First-principles data

Within PBEsol, ordered NiZr0.25Ti0.75 (I4/mmm, No. 139) is found to have a volume of 14 Å³/atom.
Within vdW-DF-cx, ScSe (P63/mmc) is found to have a volume of 20 Å³/atom. Experiment gives ScSe (Fm-3m) a volume of 20.09 Å³/atom (diffraction).
BaYCuSe3 (P21/m) was studied in HSE06, where its volume equals 27 Å³/atom.
Within rVV10, La2SeF2Cl2 (R-3m) is found to have a volume of 23 Å³/atom.
CuPd12PtTa2 (I4/mmm, No. 139) was studied in PBEsol, where its volume equals 15 Å³/atom.
Within rVV10, ordered W0.25Mo0.75SeTe (Cm, No. 8) is found to have a volume of 24 Å³/atom.
Within MACE-MPA-0 (machine-learned potential), ordered Cd0.75Hg0.25S0.25Se0.75 (Amm2, No. 38) is found to have a volume of 29 Å³/atom.
Within PET-OMat-S (machine-learned potential), KAlSe2 (C2/c) is found to have a volume of 31 Å³/atom.
Within SevenNet-l3i5 (machine-learned potential), AgAuK2Te4Zr (C222, No. 21) is found to have a volume of 35 Å³/atom.
Within r2SCAN, HfO3Zn (R3c, No. 161) is found to have a volume of 11 Å³/atom.
Within SevenNet-0 (machine-learned potential), CoCu2IrS4 (Pm, No. 6) is found to have a volume of 18 Å³/atom.
AlCo4Ti3 (Fmmm, No. 69) was studied in PET-OMat-S (machine-learned potential), where its volume equals 13 Å³/atom.
Within PET-OMat-S (machine-learned potential), CuK2P2Rb3 (R-3m, No. 166) is found to have a volume of 32 Å³/atom.
Within PBEsol, CdLiPSe4 (I-4, No. 82) is found to have a volume of 26 Å³/atom.
AsBiK6 (P-6m2, No. 187) was studied in MACE-MPA-0 (machine-learned potential), where its volume equals 42 Å³/atom.
Co4As3PS4 (Cm) was studied in PET-OMat-S (machine-learned potential), where its volume equals 15 Å³/atom.
CaNNiP (P4/nmm, No. 129) was studied in PBEsol, where its volume equals 13 Å³/atom.
Within rev-vdW-DF2, ordered InTe0.25Se0.5S0.25 (Pm, No. 6) is found to have a volume of 31 Å³/atom.
AsBr6KLi2 (R-3, No. 148) was studied in PET-OMAD-S (machine-learned potential), where its volume equals 30 Å³/atom.
Cd3Hg2S6Zn (P1, No. 1) was studied in Stillinger-Weber (force field), where its volume equals 24 Å³/atom.
Within HSE12, HfMgPd2 (Cmmm, No. 65) is found to have a volume of 18 Å³/atom.
ordered WSe1.5Te0.5 (P2/m, No. 10) was studied in r2SCAN+D3(BJ)-ATM, where its volume equals 22 Å³/atom.
Within SevenNet-l3i5 (machine-learned potential), In6Al3GaP10 (Pm) is found to have a volume of 24 Å³/atom.
ordered In0.75Ga0.25Sb (Amm2, No. 38) was studied in optPBE-vdW, where its volume equals 37 Å³/atom.
ordered Cs0.5Rb0.5HCl2 (I422, No. 97) was studied in HSE06, where its volume equals 29 Å³/atom.
AgAu2In6Ni3Pd3 (R3, No. 146) was studied in PBEsol, where its volume equals 18 Å³/atom.
Within r2SCAN, Al2PdRu (Cmmm, No. 65) is found to have a volume of 14 Å³/atom.
Within HSE06, MgSe5Sn4 (C2/m, No. 12) is found to have a volume of 26 Å³/atom.
Within PET-MAD-S 1.6 (machine-learned potential), Cl6KScZn (C2, No. 5) is found to have a volume of 28 Å³/atom.
Within SG4, Y3Zn (Cmmm, No. 65) is found to have a volume of 27 Å³/atom.
AgAl2CuTe4 (I-42m, No. 121) was studied in PET-OMat-S (machine-learned potential), where its volume equals 30 Å³/atom.
Within SevenNet-0 (machine-learned potential), As2LaZn2 (P-3m1, No. 164) is found to have a volume of 22 Å³/atom.